DFT results

crystal	space group	case	theory	remark	result	lab value
ordered InSe$_{0.5}$S$_{0.5}$	-	Sb$_{\mathrm{Se}}$ in a sheet, 11.1% Sb doping	HSEsol	doubtful: the step to a band edge, which was taken from another method's bands, may not hold here	electron affinity χ 6.0 eV	-
VW$_3$Ge$_2$Si$_6$	C2/m	Ga$_{\mathrm{Si}}$ (next to 1 Ge, 4 Si, 3 V and 2 W), substituted fraction x = 1/18	PET-OMat-S (machine-learned potential)	-	ΔE$_{sub}$ 0.7 eV	-
ordered W$_{0.5}$Mo$_{0.5}$Si$_2$ (100)	Cmmm	9.1 Å thin film	r2SCAN	doubtful: it includes the strain energy of another functional's geometry	γ$_{surf}$ 2.3 J m-2	-
R8 Ge	R-3	(11-20) surface, 6.2 Å film, hydrogen-capped	PBEsol	-	electron affinity χ 3.7 eV	-
ordered MoSe$_{1.5}$Te$_{0.5}$	P3m1	neutral Te$_{\mathrm{Se}}$ (site 3 of 3), vs. pure elements, 24 atoms/cell	LDA	-	formation enthalpy 0.8 eV	-
HfZrSe2Te2	P2/m	neutral Hf-on-Zr antisite, 24-atom cell, from the pure elements	LDA	doubtful: it includes the strain energy of another functional's geometry	formation enthalpy 0.2 eV	-
Ti$_2$ZrCN$_2$ (110)	I4mm	8.7 Å thin film	PBEsol	-	γ$_{surf}$ 1.5 J m-2	-
TaNbP4	Cm	(010) surface, 8.2 Å film	PBE	-	average nearest-neighbor distance 2.414 Å; slab thickness between the outermost nuclei 6.709 Å; closest atom–atom distance 2.182 Å	-
Th$_2$N$_2$Se	I4/mmm	P$_{\mathrm{Se}}$, substituted fraction x = 1/5	PBEsol	doubtful: the moment doesn't fit the electron count, so bands are partly filled on this k-mesh	net spin magnetic moment per cell 0.514 μ_B; largest atomic spin magnetic moment 0.235 μ_B	-
Au	Fm-3m	(111) surface, 7.1 Å film	PBEsol+D3(BJ)	-	computed bandgap energy 0.0 eV	bulk Au (Fm-3m): band gap = 0 eV (a metal, no gap)
CuAu-I-type GaSb$_{0.5}$As$_{0.5}$	-	-	PET-MAD-S 1.6 (machine-learned potential)	-	modulus of rigidity (Hill average) 34.96 GPa; VRH Young's modulus 86.83 GPa; energy relative to the composition-weighted average of GaSb and GaAs in their F$\bar{4}$3m forms 26.98 meV per atom; VRH Poisson's ratio 0.242; longitudinal sound velocity v$_l$ (polycrystalline) 4.355 km/s; transverse sound velocity v$_t$ of the polycrystalline aggregate 2.541 km/s	-
Bi$_2$Te	P$\bar{3}$m1	Sb$_{\mathrm{Bi}}$ (site 3 of 4), substituted fraction x = 1/24	PBE	-	unit-cell edge length a 4.445 Å; unit-cell parameter c 24.87 Å; average distance from the dopant site to its 6 nearest neighbors 3.301 Å; ΔV/V (per-atom volumes) -0.315 %	-
Cu	-	(111) film, about 10 Å thick, with Ir for the outermost Cu	PBEsol	-	density of states within about 0.2 eV of the Fermi energy 0.793 states/eV per atom	-
Lu$_2$PBi (11$\bar{2}$0)	R$\bar{3}$m	4.0 Å thin film	PBE	-	VBM depth below vacuum 4.4 eV	-
Lu2Si2O7	C2/m	(110) surface, 5.3 Å film	PW91	-	electron affinity χ 2.7 eV	-
H$_2$CrO$_2$	Cmc2$_1$	free-standing 2D crystal, 2 monolayers	vdW-DF-cx	not the ground state	largest atomic spin magnetic moment 3.624 μ_B	-
WSe$_2$ (tungsten(IV) selenide)	-	Nb$_{\mathrm{W}}$ in a sheet, 11.1% Nb doping	HSE06	-	workfunction 5.6 eV	-
brucite-type H$_2$FeO$_2$	-	free-standing 2D crystal, 1-layer slab	r²SCAN+rVV10	doubtful	electron affinity χ 1.3 eV	-
Ti2Nb2CN3	I4/mmm	-	PBE	-	density of states within about 0.4 eV of the Fermi energy 0.409 states/eV per atom	-
NbSiAs	P4/nmm	In$_{\mathrm{Si}}$, substituted fraction x = 1/8	SCAN	-	density of states within about 0.4 eV of the Fermi energy 0.245 states/eV per atom	-
InAl2P3	P3m1	-	r2SCAN	-	unit-cell edge length a 3.967 Å; unit-cell parameter c 9.741 Å; crystallographic density D$_x$ 3.273 g cm⁻³; average nearest-neighbor distance 2.391 Å; closest atom–atom distance 2.351 Å	-
InGaAlSb$_3$ (11$\bar{2}$0)	P3m1	8.9 Å thin film	LDA	-	computed smallest direct gap 1.009 eV	-
TlAlSSe	R3m	-	PBE	-	computed bandgap energy 0.0 eV	-
Ge4H	-	sheet	PBE	-	VBM depth below vacuum 4.4 eV	-